Computed values

Q: What does r2SCAN give for SrAg (Pnma) (axes b < c < a)?
A: The cell length a is 16.667 angstrom, the unit-cell parameter b is 4.772 angstrom and the c is 6.357 angstrom.
Experiment gives SrAg (Pnma) a = 16.558, b = 4.788, c = 6.385 Å (diffraction, on the paper's own axes).

Q: What does LAK + defect scattering theory give for a Ni atom occupying a Co lattice site in cobalt monosilicide (CoSi) (#198) (remark: not checked against measurements; only the initial slope, as a whole at.% may add far less; may not be converged with the cell's size)?
A: The residual resistivity per atomic percent in the dilute limit is 73.2 μΩ cm per at.%.